DFT results

When ZnGeN2 (R-3m) is calculated with PBE+D3(BJ), the volume is 9.7 Å³ per atom. When ZnGeN2 (Pna21) is measured, the volume is 11.40 Å³/atom (diffraction). We ran DFT (PBEsol) on orthorhombic Cu6SnGa (Pmm2) and found that its volume is 13.0 Å³ per atom. When monoclinic CaVAsO6 (Cm) ((001) plane strained biaxially by -0.5%) is calculated with DFT (PBEsol), the volume is 14.4 Å³ per atom. When monoclinic GeSiN2O (Cm) ((001) plane strained biaxially by -1.5%) is calculated with DFT (PBE), the volume is 12.7 Å³ per atom. We ran DFT (PBEsol) on Ag (I4/mmm) and found that its volume is 16.8 Å³ per atom. Measurements on Ag (Fm-3m) find a volume of 17.05 Å³/atom (293 K, diffraction). We ran DFT (PBEsol) on monoclinic ordered Mg0.25Zn0.75O (Cm) (pressurized to 2.5 GPa) and found that its volume is 11.7 Å³ per atom. We ran DFT (PBEsol) on B2 NiZn and found that its volume is 11.5 Å³ per atom. In experiments on it, the volume is 12.30 Å³/atom (diffraction). We ran MACE-MPA-0 (machine-learned potential) on orthorhombic Pt4Co2Ge3 (Amm2) and found that its volume is 14.4 Å³ per atom. When Ti2W3Cu (C2) (at 12 GPa) is calculated with PET-OMAD-S (machine-learned potential), the volume is 14.4 Å³ per atom. We ran DFT (PBE) on Pt (Fm-3m) and found that its volume is 15.6 Å³ per atom. In the lab, it shows a volume of 15.08 Å³/atom (diffraction). We ran PET-OMat-S (machine-learned potential) on tetragonal ordered GeS0.5Se0.5 (P4/mmm) and found that its volume is 21.5 Å³ per atom. We ran DFT (PBE) on trigonal CuZnO2 (P3m1) and found that its volume is 12.0 Å³ per atom.